Computed values

With DFT-HSE06, we obtain for O16 Re1 Tc3 Tl2 (P-1) a calculated least direct gap of 2.91 eV and a calculated band gap with spin-orbit coupling of 2.90 eV.

Calculations on Te4 Th1 (P4/mcc) with DFT-HSE06 yield a calculated least direct gap of 0.83 eV and a calculated band gap with spin-orbit coupling of 0.14 eV.

With DFT-HSE06, we obtain for calcite-type GaBO3 (R-3c) a calculated least direct gap of 6.21 eV.

With DFT-HSE06, we obtain for Hf3 Ni1 Pt2 Sn3 (Imm2) a calculated least direct gap of 1.13 eV and a calculated band gap with spin-orbit coupling of 0.72 eV.

Calculations on Ni4 Sb3 Te6 Y7 (P31m) with DFT-HSE06 yield a calculated least direct gap of 1.27 eV and a calculated band gap with spin-orbit coupling of 0.30 eV.

Calculations on Be1 Hg1 Te3 Zn1 (Pmn21) with DFT-HSE06 yield a calculated least direct gap of 1.58 eV and a calculated band gap with spin-orbit coupling of 1.42 eV.

With r2SCAN+rVV10, we obtain for Cd2 Sc3 Te8 Y1 (R-3m) a calculated least direct gap of 0.20 eV.

As measured, V2O5 (Pmmn) has a smallest direct gap of 2.3 eV (powder, diffuse reflectance). Calculations on gamma′-V2O5 with DFT-r2SCAN yield a calculated least direct gap of 2.25 eV.

Calculations on CaBeBCN (P4/mbm) with DFT-r2SCAN yield a calculated least direct gap of 1.41 eV.

With DFT-r2SCAN, we obtain for Ca4 O5 Zn1 (I4/m) a calculated least direct gap of 3.98 eV.

With DFT-HSE06, we obtain for ZnBe3Te4 (Pmn21) a calculated least direct gap of 2.79 eV.

With DFT-HSE06, we obtain for Cs1 Ge1 Rh1 S3 Se1 (R-3) a calculated least direct gap of 2.20 eV and a calculated band gap with spin-orbit coupling of 2.08 eV.

With HSEsol, we obtain for Al2 C2 Mg1 (P42/nmc) a calculated least direct gap of 3.32 eV, a density of 2.68 g/cm³ and an energy above competing phases of 123 meV/atom.

Calculations on I3 La5 O18 Sr2 Th5 (Cmcm) with DFT-HSE06 yield a calculated least direct gap of 4.03 eV.

Calculations on NaLiCaI4 (P2/m) with DFT-HSE06 yield a calculated least direct gap of 4.86 eV.

In experiments on C1 Si1 (6H, P63mc), the density is 3.21 g/cm³ (calculated from cell, X-ray). In experiments on C1 Si1 (cubic, F-43m), the smallest direct gap is 6.0 eV (300 K). With DFT-HSE06, we obtain for C1 Si1 (Iba2) a calculated least direct gap of 3.44 eV and a density of 3.09 g/cm³.